[HSE06 hybrid DFT] ordered In0.5Al0.5Te (R-3m): density of states within about 0.2 eV of the Fermi level = 0.133 states/eV per atom
[r2SCAN meta-GGA] Ca3SnHf2O9 (P4/mmm), at 1.5 GPa: volume = 13.2 Å³ per atom
[MACE-MPA-0 (machine-learned potential)] Y9In3O2 (P-3m1): elastic constant C44 = 33.59 GPa, Poisson's ratio (Hill average) = 0.255, longitudinal speed of sound in a polycrystal = 4.450 km/s, transverse speed of sound in a polycrystal = 2.552 km/s, elastic Debye temperature = 290.2 K
[r2SCAN meta-GGA] ordered W0.5Mo0.5O3 (P3m1), P3m1 order with 67% unlike pairs: volume = 14.1 Å³ per atom
[TM] Sn2Si5C4Ge3 (R3m), at 1 GPa: density of states within about 0.4 eV of the Fermi level = 0.193 states/eV per atom
[r2SCAN meta-GGA] GaIn3N2Sb2 (Pm), +2.4% uniaxial strain along [001]: volume = 21.6 Å³ per atom
[DFT (PBEsol)] WPd6Au2 (C2/m): density = 14.90 g/cm³, mean distance to the nearest neighbour = 2.707 Å, lattice constant a = 8.766 Å, lattice constant b = 3.949 Å, lattice constant c = 8.256 Å, β of the conventional cell = 108.5 °
[DFT (PBEsol)] Sr3LaTa2Fe2O12 (P1), spins alternating (001) planes: magnetic moment = 0.00 μB per atom
[DFT (PBEsol)] Sc2In3YN6 (P3m1): electron effective mass = 0.50 electron masses
[N12] MgTiRh4Zn2 (I-4m2): density of states within about 0.4 eV of the Fermi level = 0.427 states/eV per atom
[DFT (PBEsol)] ErZrCo2 (Fm-3m) (remark: doubtful): density of states within about 0.2 eV of the Fermi level = 1.934 states/eV per atom, mean Fermi velocity = 1.338 10⁵ m/s, spin polarisation near the Fermi level = -65.65 %
[PET-OMat-S (machine-learned potential)] hcp Pd: lowest optical phonon at the zone centre (negative if imaginary) = 71.39 cm⁻¹
[LDA+SOC] O (P42/mnm), at 1.5 GPa: magnetic moment = 1.00 μB per atom
[DFT (PBEsol)] Sr2PtCoSi2 (P-4m2), +1.6% biaxial strain in the (001) plane (remark: doubtful): energy relative to the unstrained cell = 3.815 meV/atom
[vdW-DF3-opt2] Ti5Pd (P4/mmm), +1.6% uniaxial strain along [001], other dimensions held: density of states within about 0.2 eV of the Fermi level = 1.299 states/eV per atom
[r2SCAN meta-GGA] FeCoNi5 (Imm2): magnetic moment = 1.15 μB per atom
[mBEEF] MgHf3N4 (I4/mmm), +0.75% uniaxial strain along [001]: density of states within about 0.2 eV of the Fermi level = 0.191 states/eV per atom, energy relative to the unstrained cell = 0.995 meV/atom, uniaxial stress, positive in tension = 3.490 GPa
[PET-OMat-S (machine-learned potential)] Nb2Ni5Al (Pmmm) (remark: doubtful: it relaxed to a cell whose proportions differ from the given one's by over 8%): bulk modulus = 182 GPa
[r2SCAN meta-GGA] AuSnSb (F-43m): lattice constant a = 6.787 Å, density = 9.293 g/cm³, mean distance to the nearest neighbour = 2.939 Å
[HLE17] Mn2RuInN (P4/mmm): magnetic moment = 1.38 μB per atom
[PBEsol+DMFT] VMnIrRh (Pmmm): calculated band gap = 0.00 eV
[DFT (PBEsol)] BiInO3 (Pnma): volume = 13.7 Å³ per atom; vs measured: volume = 13.99 Å³/atom (diffraction)
[DFT-LDA] MgTaAu6 (P4/mmm): density of states within about 0.2 eV of the Fermi level = 0.617 states/eV per atom
[PET-OMAD-S (machine-learned potential)] rock-salt CaO (Fm-3m), +1.2% uniaxial strain along [110]: energy relative to the unstrained cell = 1.082 meV/atom, uniaxial stress, positive in tension = 2.167 GPa